Simulation summary

We ran PBE on hexagonal Mo2SiS [P-6m2, hexagonal] and found that its calculated bandgap energy is 0.00 eV.
We ran HSE06 on FeSi4P4 [P1] and found that its calculated bandgap energy is 1.85 eV. In the lab, it shows a band gap of 1.18 eV (powder, diffuse reflectance).
We ran r2SCAN on Ni3I2O12 [P-3] and found that its calculated bandgap energy is 1.40 eV.
When rhombohedral RbGeI3 [R3m] is calculated with HSE06, the calculated bandgap energy is 1.00 eV.
We ran HSE06 on orthorhombic TaICl3 [Immm, orthorhombic] and found that its calculated bandgap energy is 2.15 eV.
We ran HSE06 on zinc blende lithium bromide and found that its calculated bandgap energy is 6.17 eV. In the lab, LiBr (NaCl structure, Fm-3m) shows a band gap of 7.95 eV.
When orthorhombic Lu5Ni2In4 [Pbam, orthorhombic] is calculated with r2SCAN, the calculated bandgap energy is 0.00 eV.
When TlNO3 [Pmmn] is calculated with HSE06, the calculated bandgap energy is 4.11 eV.
We ran HSE06 on Sb3AsS6 [P-1] and found that its calculated bandgap energy is 2.30 eV.
We ran r2SCAN on orthorhombic LiCa2RhN2 [Pmmm, orthorhombic] and found that its calculated bandgap energy is 0.00 eV.
We ran HSE06 on rhombohedral LiHoS2 [R-3m, rhombohedral] (remark: 4f levels left out) and found that its calculated bandgap energy is 2.74 eV.
We ran HSE06 on orthorhombic CdBeTe2 [Pna21, orthorhombic] and found that its calculated bandgap energy is 2.68 eV.
When rhombohedral Cs3Au3Sb2 [R-3m, rhombohedral] is calculated with HSE06 with spin-orbit coupling, the calculated bandgap energy is 1.71 eV.
We ran an optimally tuned hybrid with spin-orbit coupling on monoclinic LaSeBr [P21/c, monoclinic] and found that its calculated bandgap energy is 3.82 eV.
We ran r2SCAN on orthorhombic Ti2CoIrP2 [Pmc21, orthorhombic] and found that its calculated bandgap energy is 0.00 eV.
When NaBF4 [Pmn21] is calculated with r2SCAN, the calculated bandgap energy is 8.95 eV.
When rhombohedral AuSiAs [R3m, rhombohedral] is calculated with HSE06, the calculated bandgap energy is 1.23 eV.
When orthorhombic Y2Rh3Sn5 [Cmc21, orthorhombic] is calculated with r2SCAN, the calculated bandgap energy is 0.00 eV. As measured, it has a band gap of 0 eV (metallic, no gap).
When cubic aluminum nitride [F-43m, cubic] is calculated with HSE06, the calculated bandgap energy is 4.55 eV. In the lab, it shows a band gap of 5.34 eV (zinc blende, indirect).
When monoclinic Cs2Zn3TeS3 [Cc, monoclinic] is calculated with HSE06, the calculated bandgap energy is 3.42 eV.
When monoclinic Na2ZrS3 [C2/m, monoclinic] is calculated with DD-r²SCANH with spin-orbit coupling, the calculated bandgap energy is 3.21 eV.
When La2NiCoO6 [R-3] is calculated with r2SCAN, the calculated bandgap energy is 0.45 eV.
When hexagonal TbYCl6 [P-6, hexagonal] is calculated with HSE06 (remark: 4f levels left out), the calculated bandgap energy is 5.36 eV.
We ran r²SCAN+U on monoclinic KNiRuO4 [P21/m, monoclinic] and found that its calculated bandgap energy is 0.00 eV.